Calculated properties

In the lab, Al0.5Ga0.5N (alloy, P63mc) shows an electronic permittivity of 4.4 (film, in the basal plane, infrared ellipsometry).
Task: estimate the DFT-PBE result for tetragonal GaAlN₂ (space group P4/mmm) (uniaxially strained by -3% along [001]).
Answer: lowest optical phonon at the zone centre (negative if imaginary) 202.4 cm⁻¹ and mean electronic relative permittivity 6.570

As measured, GaN (P63mc) at ambient pressure has a shear modulus of 118 GPa and a Young's modulus of 295 GPa (nanoindentation).
Q: What does DFT-PBEsol give for rock-salt GaN (space group Fm-3m) (at 10 GPa)?
A: The shear modulus (Hill average) is 176.0 GPa, the Young's modulus (Hill average) is 435.8 GPa and the enthalpy relative to the P63/mmc structure is 100.7 meV/atom.

Q: What does DFT (LDA) give for trigonal K₄SbTaO₆ (space group P3) (under uniaxial strain of -4.5% in the [0001] direction, other dimensions fixed)?
A: The computed smallest direct gap is 3.122 eV.

In the lab, Sr2SnO4 (I4/mmm) at ambient pressure shows a bulk modulus of 122 GPa (powder, synchrotron XRD in a diamond anvil cell).
Q: What does DFT-PBE give for Ruddlesden-Popper Sr₂SnO₄ (space group I4/mmm) (P = 4 GPa)?
A: The bulk modulus is 129 GPa.